Calculated properties

compound; symmetry; case; functional; remark; result; measured
Sc₂Ge₂S₅; -; 2D sheet; DFT (PBEsol); -; m_e* 0.24 m0; -
rock-salt NbC; Fm-3m; +1.6% biaxial strain in the (001) plane; PET-MAD-S 1.6 (machine-learned potential); -; "elastic strain energy 9.350 meV atom⁻¹; mean in-plane normal stress in the tension-positive convention 8.421 GPa"; -
InGaSeTe; P4/mmm; -; PET-OMAD-S (machine-learned potential); -; compression modulus 52 GPa; -
Ga5PAs2Sb2; R3m; at 4.5 GPa; DFT (PBE); -; "a-axis lattice constant 4.066 Å; length of lattice vector c 49.97 Å; mass density 5.383 g cm⁻³; mean distance to the closest neighbouring atom 2.443 Å; shortest As nearest-neighbour distance 2.428 Å; longest As bond length in the first coordination shell 2.472 Å"; -
L12 TiPd₃; -; -; WC; -; Fermi velocity averaged over the Fermi surface 2.524 10⁵ m/s; -
GaAl₂PAs₂; P3m1; under 3 GPa; DFT (PBEsol); -; ε(0) 11.8; -
Na₂OsBr₆; Fm3̄m; -; MACE-MPA-0 (machine-learned potential); without LO-TO splitting; top zone-centre optical mode 208 1/cm; -
ordered Ta₁.₅Nb₁.₅Si₂; Amm2; -0.8% equibiaxial strain in (001); DFT (PBEsol); -; density of states within about 0.2 eV of the Fermi energy 0.633 states/eV per atom; -
KEuPd₅Cu₅; Cmm2; +0.75% equibiaxial strain in (001); DFT (PBEsol); -; calculated bandgap energy 0.00 eV; -
BiFeO3; P4mm; -; CHGNet 0.3.0 (machine-learned potential); not the ground state; volume per atom 13.9 A^3/atom; BiFeO3 (R3c): volume = 12.36 Å³/atom (296 K, diffraction)
Rb2PdC2; P-3m1; -; AM05; without LO-TO splitting; top zone-centre optical mode 1817 1/cm; highest zone-centre phonon = 1842 cm⁻¹ (powder, Raman)
CoPtCu; P3m1; -; DFT (PBEsol); -; "density of states within about 0.2 eV of the Fermi energy 0.932 states/eV per atom; spin polarization P close to the Fermi level -62.94 %; largest on-site spin moment 1.743 μ_B"; -
Ge2SbGaTe5; P3m1; +0.75% biaxial strain in the (0001) plane; WC; -; density of states within about 0.2 eV of the Fermi energy 0.262 states/eV per atom; -
zinc-blende SiGe; F-43m; -; HSE06 hybrid DFT; -; calculated direct band gap 2.509 eV; -
K₂Li₈TaNbO₁₀; P1; +0.8% equibiaxial strain in (010); optB86b-vdW; doubtful; m_e* 5.60 m0; -
LiZnGa₂; P2/m; cell parameters taken from LiCdGa₂; SCAN; -; density of states within about 0.4 eV of the Fermi energy 0.329 states/eV per atom; -
In₄NPAs₂; R3m; under uniaxial strain of -3% in the [0001] direction; DFT (PBE); -; "a-axis lattice constant 4.170 Å; length of lattice vector c 39.66 Å; mass density 5.454 g cm⁻³; mean distance to the closest neighbouring atom 2.459 Å; shortest N nearest-neighbour distance 2.166 Å; longest N bond length in the first coordination shell 2.453 Å"; -
Ga2Al3P3As2; R3m; +1.5% uniaxial strain along [0001]; DFT (PBE); -; "a-axis lattice constant 3.947 Å; length of lattice vector c 49.21 Å; mass density 3.474 g cm⁻³; mean distance to the closest neighbouring atom 2.421 Å; shortest As nearest-neighbour distance 2.447 Å; longest As bond length in the first coordination shell 2.508 Å"; -
Ge5C3; P3m1; -; PET-OMat-S (machine-learned potential); -; lowest optical-branch frequency at the BZ center (negative for an imaginary mode) 56.07 1/cm; -
LaYAl₂O₆; R32; -1% equibiaxial strain in (0001); DFT (PBE); -; "elastic strain energy 3.252 meV atom⁻¹; mean in-plane normal stress in the tension-positive convention -4.584 GPa"; -
Li2Fe3TeO8; P63mc; -; DFT (PBE); -; "a-axis lattice constant 5.956 Å; length of lattice vector c 9.884 Å; mass density 4.780 g cm⁻³; mean distance to the closest neighbouring atom 1.965 Å; shortest Fe nearest-neighbour distance 1.958 Å; longest Fe bond length in the first coordination shell 2.124 Å"; -
Ga₆P₃As₂Sb; P3m1; -; PW91; -; formation energy per atom -0.31 eV per atom; -
Pb₂NiSe₂Te; P3m1; -; MACE-MPA-0 (machine-learned potential); doubtful: it relaxed to a cell whose proportions differ from the given one's by over 8%; lowest optical-branch frequency at the BZ center (negative for an imaginary mode) 41.96 1/cm; -
ReMo₃S₅Te₃; P3m1; -; rev-vdW-DF2; -; formation energy per atom -0.58 eV per atom; -